Calculations on rhombohedral AgCrSe2(11-20) surface in R3m, rhombohedral (film thickness 5.6 Å) with DFT-PBE yield a vacuum work function of 5.0 eV.
With DFT-PBE, we obtain for the (11-20) surface of NbMoN2 in P63/mmc (4.4 Å film) a vacuum work function of 3.8 eV.
With DFT-PBE, we obtain for L12-ordered Fe3Pt(111) surface (film thickness 4.3 Å) a vacuum work function of 4.8 eV.
Calculations on a (001)-oriented film of CoFe (slab thickness ca. 8 Å, Miller indices {110} in the underlying cubic lattice, Ru substitution at the outermost Fe positions) with AM05 yield a vacuum work function of 5.3 eV.
Calculations on rhombohedral Co3Cu3Al2(10-10) surface in R-3m, rhombohedral (film thickness 3.5 Å) with DFT-PBEsol yield a vacuum work function of 4.4 eV.
Calculations on orthorhombic AgCuAl(100) surface in Imm2, orthorhombic (film thickness 9.1 Å) with optB86b-vdW yield a vacuum work function of 4.5 eV.
With DFT (r2SCAN), we obtain for orthorhombic NiAl2(001) surface in Immm, orthorhombic (film thickness 12.0 Å) a vacuum work function of 4.1 eV.
Measurements on TiSi2 (Fddd) find a work function of 4 eV (approximate mid-value of reported values). With DFT (r2SCAN), we obtain for C49 TiSi2(001) surface (film thickness 8.9 Å) a vacuum work function of 4.6 eV.
Calculations on a (001) slab of iridarsenite (IrAs2) in P21/c, monoclinic (film thickness 8.5 Å) with DFT-PBEsol yield a vacuum work function of 4.9 eV.
With PW91, we obtain for monoclinic Li4NiPdAs4(100) surface in C2/m, monoclinic (film thickness 18.9 Å) a vacuum work function of 3.4 eV.
Calculations on orthorhombic TaNbAsP(010) surface in Imm2, orthorhombic (film thickness 6.8 Å) with DFT-PBEsol yield a vacuum work function of 4.7 eV.
Calculations on tetragonal Ni2Cu(100) surface in I4/mmm, tetragonal (film thickness 6.2 Å) with DFT-PBEsol yield a vacuum work function of 4.7 eV.
Calculations on L12 ScIr3(111) surface in Pm-3m, cubic (film thickness 4.5 Å) with DFT-PBEsol yield a vacuum work function of 4.4 eV.
Experimentally, TaN (phase not stated) has a work function of 4.3 eV (film, approximate, gate metal). With DFT (r2SCAN), we obtain for hexagonal TaN(11-20) surface in P-6m2, hexagonal (film thickness 7.3 Å) a vacuum work function of 4.6 eV.
With DFT-PBEsol, we obtain for monoclinic TiZnTe4(100) surface in P2/m, monoclinic (film thickness 11.8 Å) a vacuum work function of 5.1 eV.
Calculations on a substitutional Se impurity at the Cl site in a sheet of Ge4P2BrCl (1 out of 4) with DFT-PBEsol (remark: doubtful) yield a vacuum work function of 5.4 eV.
Calculations on the (100) surface of TiTaSi2 in Immm (8.9 Å film) with PW91 yield a vacuum work function of 4.1 eV.
Calculations on a 2D slab of Hf4SeS3Te4 with DFT (r2SCAN) yield a vacuum work function of 4.7 eV.
With DFT-PBEsol, we obtain for NiAs-type CrSb(10-10) surface (film thickness 3.4 Å) a vacuum work function of 4.8 eV.
With PBE+D2, we obtain for a 2D slab of rhombohedral NbSSe in R3m, rhombohedral (1 monolayer) (remark: doubtful) a vacuum work function of 5.8 eV.
With DFT-PBEsol, we obtain for the (100) surface of Ni2GaSb in Pmn21 (5.4 Å film) a vacuum work function of 4.7 eV.
Measurements on the (111) surface of Au (Fm-3m) find a work function of 5.26 eV (fcc, single crystal, (111) face). Calculations on the (111) surface of Au in Fm-3m (14.1 Å film) with DFT (r2SCAN) yield a vacuum work function of 5.2 eV.
Calculations on a sheet of NbSe2 with DFT-PBE yield a vacuum work function of 5.6 eV.
With DFT (r2SCAN), we obtain for a 2D slab of monoclinic MoReSe4 in Cm, monoclinic (2 monolayers) a vacuum work function of 4.3 eV.
Calculations on a (100) slab of umangite (Cu3Se2) (film thickness 6.2 Å) with DFT-PBEsol yield a vacuum work function of 5.4 eV.
Calculations on a (100)-oriented film of WMoSi4 (thickness ≈ 8 Å, indexed as {001} in the underlying tetragonal cell, As substituted for the outermost Si) with DFT (r2SCAN) yield a vacuum work function of 4.9 eV.
Measurements on WO2 (P21/c) find a work function of 4.95 eV. Calculations on the (100) surface of rutile WO2 in P42/mnm (7.5 Å film) with revPBE yield a vacuum work function of 5.8 eV.
With DFT-PBE, we obtain for orthorhombic Na2Au3(100) surface in Immm, orthorhombic (film thickness 9.5 Å) a vacuum work function of 3.9 eV.
With PBE+D3, we obtain for tetragonal LiBaGaP2(100) surface in I-4m2, tetragonal (film thickness 6.0 Å) a vacuum work function of 3.9 eV.
Calculations on the (11-20) surface of TaNbN2 in P-6m2 (8.9 Å film) with DFT-PBE yield a vacuum work function of 4.0 eV.
When the (111) surface of Pd (Fm-3m) is measured, the work function is 5.55 eV ((111) face). Calculations on Pd(111) surface (film thickness 4.5 Å) with DFT-PBE yield a vacuum work function of 5.2 eV.
With DFT-PBEsol, we obtain for tetragonal BaCr2As2(101) surface in I4/mmm, tetragonal (film thickness 3.8 Å) (remark: not the ground state) a vacuum work function of 3.9 eV.